First-principles data

DFT-HSE06 run on CaPdGa₂Si (Imm2) finished: density of states within about 0.2 eV of the Fermi level = 0.259 states/eV per atom
DFT (LDA) run on ordered Zr₀.₅Ti₀.₅O (P321) finished: theoretical band gap = 0.00 eV
PET-OMat-S+D3(BJ) (machine-learned potential) run on cesium hexafluorobromate(V) (R3̄m), under biaxial strain of +2.25% in the (112̄0) plane, other dimensions fixed (remark: without LO-TO splitting) finished: highest zone-center phonon = 533 cm⁻¹; vs measured: unstrained CsBrF6 (R-3): highest zone-centre phonon 562 cm⁻¹ (powder, Raman)
DFT-PBEsol run on Li₂LaAlO₄ (I4̄2m) finished: hole mass (harmonic mean over directions) = 2.627 m_e, shear modulus (Hill average) = 54.95 GPa, Young's modulus (Hill average) = 143.4 GPa, elastic constant C11 = 247.2 GPa, elastic constant C12 = 80.19 GPa
vdW-DF run on Hf₂ZrGa₃Al₆ (Fmmm) finished: volume = 18.3 Å³ per atom
DFT-r2SCAN run on ordered TiGa₀.₅Al₁.₅ (Cmmm) finished: electron-phonon coupling constant λ = 0.200, electrons' mean free path at 300 K = 11.51 nm
DFT-r2SCAN run on 15R-zinc monosulfide, ε_biax = +4.5% in the (0001) plane (remark: doubtful: a label or description may not fit the structure that was computed) finished: lattice constant a = 3.978 Å, lattice constant c = 45.61 Å; vs measured: unstrained ZnS (15R, R3m): a = 3.82, c = 46.8 Å (hexagonal axes)
DFT-PBEsol run on ScRhNiIn (Imm2) finished: density of states within about 0.4 eV of the Fermi level = 0.633 states/eV per atom
DD-RSH-CAM run on cubic trizirconium tetranitride finished: theoretical band gap = 1.54 eV; vs measured: band gap 1.6 eV (cubic Th3P4 type, direct; spectroscopy combined with theory, soft X-ray spectroscopy)
N12 run on Sn3GeO8 (P-4m2), +1% biaxial strain in the (110) plane finished: mean electronic relative permittivity = 4.038, long-wavelength refractive index (mean over directions) = 2.009
DFT-PBEsol run on Ti₆Al₂O (Fm3̄m) finished: bulk modulus = 144 GPa
r2SCAN+D3(BJ)-ATM+SOC run on BaPdO3 (P63mc), +2.4% uniaxial strain along [11-20] finished: energy relative to the unstrained cell = 2.822 meV/atom, uniaxial stress, positive in tension = 2.464 GPa